DFT results

GFN1-xTB (tight binding) predicts that η-Ti3N2 (R-3m) (at 20 GPa) has a lowest zone-centre optic mode frequency (negative when imaginary) of 166.1 cm-1. PBEsol gives Ba$_{4}$Bi$_{4}$InTl$_{3}$ (#8) (remark: doubtful) a static dielectric constant κ of 20. HISS+SOC predicts that BaLaTe2 (R-3m) has a calculated E$_{gap}$ of 0.0 eV. SCAN gives Mo$_{2}$NiRu (#123) a calculated E$_{gap}$ of 0.0 eV. r2SCAN-L predicts that Co4Hf3V (Im-3m) has a calculated E$_{gap}$ of 0.0 eV. HSE06 predicts that Al$_{2}$C$_{4}$TiV$_{5}$ (#156) has a DOS within ~0.4 eV of E$_{F}$ of 0.312 states/eV per atom. r2SCAN+D3(BJ) gives S$_{2}$Sb$_{4}$Se$_{3}$Te (#6) a mean separation ⟨d⟩ between tellurium and its 3 closest neighbors of 2.977 Å and a mean separation ⟨d⟩ between selenium and its 3 closest neighbors of 2.790 Å. In the lab, BaClO2Sb (Cmcm) shows a volume of 20.63 Å³/atom (diffraction). PBEsol gives BaClO$_{2}$Sb (#63) a volume of 20 Å3/atom. r2SCAN predicts that Ag$_{2}$Ti (#191) (remark: without LO-TO splitting) has a maximum zone-center phonon frequency (no LO-TO splitting) of 189 cm-1. r2SCAN gives anticotunnite Li$_{2}$S a lowest zone-centre optic mode frequency (negative when imaginary) of 81.95 cm-1, an average ε$_{∞}$ of 4.090 and a long-wavelength index of refraction (isotropic average) of 2.022. r2SCAN+D3(BJ)-ATM gives InO$_{4}$Rb$_{2}$Tl (#10) (+2% biaxial strain parallel to (010)) a volume of 16 Å3/atom. LDA predicts that S$_{2}$Sb$_{4}$SeTe$_{3}$ (#6) (remark: doubtful: it includes the strain energy of another functional's geometry) has a ΔE$_{f}$ of -0.2 eV/atom. HISS gives Bi$_{2}$Cd$_{2}$Ra (#164) a volume of 36 Å3/atom. PET-OMAD-S (machine-learned potential) predicts that MoTa$_{2}$Ti (#71) has a volume of 17 Å3/atom. HSE06 gives HgS$_{4}$TeZn$_{4}$ (#1) (remark: doubtful: it includes the strain energy of another functional's geometry) a mixing energy relative to HgZn$_{4}$S$_{5}$ and HgZn$_{4}$Te$_{5}$ in the I-4 structure of 24.47 meV per atom. LDA gives Ti3Al2 (R-3m) a calculated E$_{gap}$ of 0.0 eV.